- Li4WO4 (space group I4/m), -1% uniaxial strain along [100]: PET-OMat-S (machine-learned potential) volume 10.7 Å³ per atom
- Nb4AsP3 (space group C2), +0.5% biaxial strain in the (001) plane: DFT-PBE lattice constant a 4.800 Å, lattice constant b 11.55 Å, lattice constant c 4.766 Å, density 6.777 g/cm³, mean distance to the nearest neighbour 2.552 Å, shortest distance from Nb to its first shell of neighbours 2.539 Å
- AlTiB4 (space group Pmmm): PET-OMat-S (machine-learned potential) bulk modulus 218 GPa
- HfSnPb2O6 (space group R3m): SevenNet-l3i5 (machine-learned potential) lowest optical phonon at the zone centre (negative if imaginary) -89.81 cm⁻¹
- Al2Co3Ti (space group P-3m1): PET-OMat-S (machine-learned potential) shear modulus (Hill average) 71.72 GPa, Young's modulus (Hill average) 189.3 GPa, elastic constant C11 303.5 GPa, elastic constant C12 127.2 GPa, elastic constant C13 97.24 GPa, elastic constant C33 324.0 GPa
- In4AlAs5 (space group R3m): r2SCAN+D3(BJ) (remark: doubtful: it includes the strain energy of another functional's geometry) formation energy -0.40 eV per atom
- enargite-type Cu3PSe4, -0.5% biaxial strain parallel to (100): DFT-PBEsol volume 19.9 Å³ per atom; vs measured: unstrained Cu3PSe4 (Pmn21): volume 20.45 Å³/atom (diffraction)
- Sr3ZnFe2O6 (space group P4/mmm): DFT-PBE magnetic moment 0.54 μB per atom
- O'3-NaNiO2 (space group C2/m): revPBE+U largest spin moment on one atom 1.203 μB; vs measured: ordered moment 1 μB (monoclinic Jahn-Teller distorted layered structure, powder, for Ni, neutron diffraction)
- PtCo2FeB4 (space group Pm): DFT-r2SCAN calculated band gap 0.00 eV
- CoZrP (space group F-43m): TASK hole mass (harmonic mean over directions) 1.119 m_e
- ordered Hf0.5Zr0.5N (space group P4/mmm), +1.6% biaxial strain parallel to (001): DFT-PBEsol strain normal to the (001) plane -0.672 %
- SiH (space group P-3m1), -3% biaxial strain parallel to (0001): HSE06@PBE calculated smallest direct gap 3.074 eV
- AlIn2ScO6 (space group P-6m2): DFT-PBE (remark: doubtful) hole mass (harmonic mean over directions) 2.572 m_e
- In5GaAsBi5 (space group Pmm2): PBE+D3 volume 29.4 Å³ per atom
- CuNaCl2 (space group P4/mmm): DFT-PBE calculated band gap 0.25 eV